First-principles data

Within PBEsol, PtCuAgSb (F-43m) is found to have a volume of 16.6 Å³/atom. CoZnSn2O6 (R3) was studied in SevenNet-l3i5 (machine-learned potential), where its volume equals 11.9 Å³/atom. PdS2Cl6 (P-1) was studied in HSE06+D3, where its volume equals 26.8 Å³/atom. Within PBEsol, Na2ScBiS4 (P2/m) is found to have a volume of 21.6 Å³/atom. Within PBEsol, Mn5Rh (P-62m) is found to have a volume of 10.9 Å³/atom. B2PAs (P-4m2) ((100) in-plane biaxial strain of +0.75%) was studied in PBEsol, where its volume equals 12.7 Å³/atom. Within LAK, alpha-silver gallium oxide ((0001) in-plane biaxial strain of -1%) is found to have a volume of 12.3 Å³/atom. Experimentally, unstrained AgGaO2 (Pna21) has a volume of 13.59 Å³/atom (293 K, diffraction). Within HSE06, YScGa2N4 (P4/mmm) is found to have a volume of 11.5 Å³/atom. Within LDA, calcium fluorosilicate (CaSiF6) (Fm-3m) is found to have a volume of 14.5 Å³/atom. Within PBEsol, La2AgAl7 (P4mm) is found to have a volume of 20.7 Å³/atom. NbSi (Pnma) was studied in PBEsol, where its volume equals 15.1 Å³/atom. BaMgZnGa2 (I-4m2) (-1% [110] uniaxial strain) was studied in HSE06, where its volume equals 24.1 Å³/atom. ZrCr2Mn (F-43m) was studied in PBEsol, where its volume equals 13.1 Å³/atom. Within PET-OMAD-S+D3(BJ) (machine-learned potential), Cs2TlCl3 (Immm) ((001) in-plane biaxial strain of +0.75%) is found to have a volume of 35.9 Å³/atom. ordered W0.2Mo0.8 (C2/m) was studied in r2SCAN, where its volume equals 15.7 Å³/atom. Within PBEsol, Ta3P5 (Cmcm) (remark: doubtful: this method may have relaxed the cell to another structure than the given one) is found to have a volume of 17.1 Å³/atom.